Calculated properties

As measured, U2PN2 (P-3m1) has an ordered moment of 1.7 μB (for U, at 4 K, by neutron diffraction).
Q: What does rVV10 give for U2PN2 (space group No. 139)?
A: The DOS near EF (about ±0.4 eV) is 1.427 states/eV per atom, the spin polarization near the Fermi level is 87.71 % and the maximum spin magnetic moment on a single atom is 1.228 μ_B.

Task: estimate the r2SCAN+rVV10 result for MgLa2CoC (space group P4/mmm).
Answer: DOS near EF (about ±0.4 eV) 0.633 states/eV per atom

Task: estimate the DFT-r2SCAN result for Ag substituting for Pd in ScPdP (space group P31m) (1 in 9) (remark: doubtful: the average over energy may be far from the value at the Fermi level itself, and can even change the other way).
Answer: DOS near EF (about ±0.4 eV) 0.197 states/eV per atom

Q: What does r2SCAN+SOC give for Mn_Ti in TiPdSi (space group No. 189) (substitution level 1/9)?
A: The DOS near EF (about ±0.4 eV) is 0.578 states/eV per atom, the net spin magnetization integrated over the cell is 2.688 μ_B, the maximum spin magnetic moment on a single atom is 3.884 μ_B and the magnitude of the largest atomic orbital magnetic moment is 0.003 μ_B.

Q: What does DFT-HSE06 give for neutral Sc_Mg (site 2 of 2) in Mg3ScPt12 (space group No. 123) (32-atom supercell)?
A: The DOS near EF (about ±0.4 eV) is 0.598 states/eV per atom.

Task: estimate the DFT (LDA) result for ScTiCu4InGa (space group No. 123).
Answer: DOS near EF (about ±0.4 eV) 0.661 states/eV per atom

Q: What does WC give for neutral Va_C (next to 6 Hf) in Hf3TiC2N2 (space group No. 123) (32-atom supercell)?
A: The DOS near EF (about ±0.4 eV) is 0.328 states/eV per atom.

Task: estimate the rVV10 result for neutral Va_Ir in IrNiSe4 (space group No. 12) (36-atom supercell).
Answer: DOS near EF (about ±0.4 eV) 0.522 states/eV per atom